## CaIr<sub>2</sub>Sn<sub>7</sub> (#139)
rev-vdW-DF2 results
remark: doubtful: it includes the strain energy of another functional's geometry
formation energy: -0.12 eV per atom

## NbNaTe2 (P-6m2)
vdW-DF-cx results
remark: without LO-TO splitting
highest zone-center phonon frequency: 260 cm⁻¹

## Ba<sub>2</sub>ZnBi<sub>2</sub> (#72), -1.2% strain applied along the [010] axis
DFT-r2SCAN results
calculated smallest direct gap: 0.619 eV

## Sr<sub>2</sub>W<sub>3</sub>O<sub>8</sub> (#12)
MS-PBEl results
calculated band gap: 0.00 eV

## FrAgCu2S2 (C2/c), C2/c order
DFT-HSE06 results
calculated band gap: 2.85 eV

## MoRu<sub>3</sub> (#25), +2% strain applied along the [010] axis
SCAN results
density of states within about 0.2 eV of the Fermi level: 0.883 states/eV per atom
mean Fermi velocity: 4.694 10⁵ m/s

## B2 CoGa (Pm-3m), at 5 GPa
DFT-PBEsol results
volume: 11.2 Å³ per atom
experiment: CoGa (Pm-3m) at ambient pressure: volume 11.98 Å³/atom (diffraction)

## B<sub>7</sub>P<sub>4</sub>Sb<sub>3</sub> (#160)
optB88-vdW results
volume: 15.0 Å³ per atom

## HgCdSeTe (R3m)
DFT (LDA) results
volume: 30.2 Å³ per atom

## RbGaAsH (P63mc), on the lattice of RbAlAsH
MACE-MPA-0+D3(BJ) (machine-learned potential) results
shear modulus (Hill average): 20.44 GPa
Young's modulus (Hill average): 51.43 GPa
elastic constant C11: 66.71 GPa
elastic constant C12: 29.61 GPa
elastic constant C13: 18.96 GPa
elastic constant C33: 54.17 GPa

## Ba<sub>6</sub>Re<sub>2</sub>N<sub>6</sub>O (#148)
DFT (LDA) results
net magnetic moment: 0.00 μB per atom

## TiRuRhTl (F-43m)
DFT-r2SCAN results
density: 11.92 g/cm³
mean distance to the nearest neighbour: 2.743 Å
lattice constant a: 6.334 Å
mean distance from the Tl site to its 8 nearest neighbours: 2.743 Å

## Zr<sub>4</sub>Co (#72)
DFT-r2SCAN results
lattice constant a: 5.963 Å
lattice constant b: 13.02 Å
lattice constant c: 5.313 Å
density: 6.826 g/cm³
mean distance to the nearest neighbour: 2.685 Å

## TiAgPtAl (#119)
DFT (LDA) results
density of states within about 0.2 eV of the Fermi level: 0.459 states/eV per atom
mean Fermi velocity: 2.826 10⁵ m/s

## RuAl<sub>2</sub> (#139), +2% strain applied along the [110] axis
PET-OMAD-S+D3(BJ) (machine-learned potential) results
volume: 13.4 Å³ per atom

## ScB<sub>2</sub>N<sub>3</sub> (#38)
HLE16 results
remark: doubtful
hole mass (harmonic mean over directions): 2.010 m_e

## ZrW<sub>2</sub> (#194), constrained to the TiW<sub>2</sub> lattice
DFT-r2SCAN results
bulk modulus: 293 GPa

## ZrMnIrSn (#216), constrained to the TiMnIrSn lattice
DFT-PBEsol results
calculated smallest direct gap: 0.269 eV

## TaNb<sub>5</sub>C<sub>3</sub>Te<sub>6</sub> (#8), constrained to the TaNb<sub>5</sub>C<sub>3</sub>Se<sub>6</sub> lattice
rVV10 results
remark: doubtful: a control may not isolate what it is meant to, or may not be quite as described
bulk modulus: 152 GPa

## PtAu<sub>2</sub>Cu<sub>4</sub> (#65)
DFT-r2SCAN results
calculated band gap: 0.00 eV

## infinite-layer SrNiO<sub>2</sub>
PBEsol+DMFT results
calculated band gap: 0.36 eV

## TaNb2N3 (Immm), at 3 GPa
DFT-r2SCAN results
longest distance from N to its first shell of neighbours: 2.272 Å
change in volume: -0.947 %

## Ba<sub>6</sub>MgCu (#139)
DFT-HSE06 results
density of states within about 0.2 eV of the Fermi level: 1.152 states/eV per atom
shear modulus (Hill average): 7.65 GPa
Young's modulus (Hill average): 18.58 GPa
elastic constant C11: 18.97 GPa
elastic constant C12: 8.08 GPa
elastic constant C13: 6.35 GPa

## Li<sub>2</sub>CaAsP (#42), Fmm2-ordered
DFT-r2SCAN results
density of states within about 0.4 eV of the Fermi level: 0.106 states/eV per atom
energy relative to the I4mm order: -1.018 meV/atom